First-principles data

| crystal | symmetry | case | method | remark | result | experiment |
|---|---|---|---|---|---|---|
| fct FePt | - | at 4 GPa | PBEsol+SOC | - | density of states within about 0.2 eV of the Fermi energy 0.657 states/eV per atom; maximum spin magnetic moment on a single atom 2.782 μB; max. abs. orbital moment on a single atom 0.060 μB | FePt (P4/mmm): ordered moment 2.8 μB (for Fe, by neutron diffraction, on a bulk sample) |
| C7H10NO5P | P-1, No. 2 | at 2 GPa | rVV10 | doubtful | electron band mass 2.61 m0 | - |